DFT-PBE predicts that a sheet of Sn3S3Te2Se (remark: doubtful) has a valence band maximum below the vacuum level of 5.79 eV. HSE06@PBE gives a 2D slab of Bi3SbSe2Te4 in Pm (1-layer) (remark: doubtful) a conduction band minimum below the vacuum level of 4.18 eV. DFT-PBEsol gives a P-for-O substitution (next to 1 Si) in hafnium silicate (HfSiO4) in P-6m2 (on 1 of 24 sublattice sites) a calculated widest band gap in the vicinity of the Fermi level of 2.474 eV and a calculated HOMO-LUMO gap of 1.034 eV. In experiments on undoped HfSiO4 (amorphous), the band gap is 6.0 eV. DFT (LDA) gives a neutral missing Zn atom in ordered Zn2Sn0.5Si0.5O4 in I-4 (28-site supercell, all Δμ = 0 relative to the elemental phases) an energy of formation of 6.52 eV. DFT-PBEsol predicts that Hf5ZrN6O3 in Cm has an average bond length from Hf to its 4 closest atoms of 2.131 Å and an average bond length from Zr to its 4 closest atoms of 2.086 Å. WC gives Ti2TaMo3 in Cmmm a calculated VBM–CBM gap of 0.00 eV. DFT-PBEsol gives a (001)-oriented film of Ag2In5 (≈7-Å-thick layer, film plane {210} in the underlying cubic frame) a work function of 4.20 eV. MACE-MPA-0 (machine-learned potential) gives SiGe2N4 in P21/m a mixing energy relative to Si3N4 and Ge3N4 in the P63/m structure of 2.942 meV per atom. PBEsol+D3 gives a 2D slab of Si2GeP3 (remark: doubtful: the result may have an error that comes from the set-up or the analysis) a conduction band minimum below the vacuum level of 3.93 eV. DFT-PBEsol gives an In-for-Zn substitution in zinc selenide (ZnSe) (on 1 of 16 sublattice sites) (remark: doubtful) a total spin moment per cell of 0.923 μB. DFT-PBEsol gives the (010) surface of baddeleyite-type NbNO in P21/c (5.0 Å film) a valence band maximum below the vacuum level of 3.23 eV. DFT-PBEsol predicts that NiRu3 in Pm-3m has a mixing energy relative to Ni and Ru in the Fm-3m structure of 105.8 meV per atom, a Hill-averaged Poisson ratio of 0.275, a longitudinal sound speed in the polycrystalline material of 6.723 km/s, a transverse elastic wave velocity in the polycrystal of 3.748 km/s and a Debye temperature from elastic constants of 532.9 K. PBE+D3(BJ) gives a 2D slab of Sn3SSe5 in Cm (2-layer-thick film) a cleavage energy Ecl of 0.37 J m-2. revTPSS gives a neutral Ti-on-Zr antisite defect (8-fold site) in ordered Hf0.25Zr0.5Ti0.25O2 in I-4 (24-site supercell, all Δμ = 0 relative to the elemental phases) (remark: doubtful: it includes the strain energy of another functional's geometry) an energy of formation of 2.19 eV. DFT (LDA) predicts that 1T-nickel ditelluride (10-10) in P-3m1 (16.6 Å slab) has a work function of 5.00 eV. As measured, NiTe2 (P-3m1) has a work function of 4.5 eV (single crystal, (0001) face, 300 K, low-energy cutoff in two-photon photoemission). DFT (LDA) gives a neutral Ca vacancy in CaHfO2F2 in R3m (24-atom cell) (remark: doubtful) a total spin moment per cell of 2 μB and a largest local magnetic moment (spin contribution) of 0.423 μB.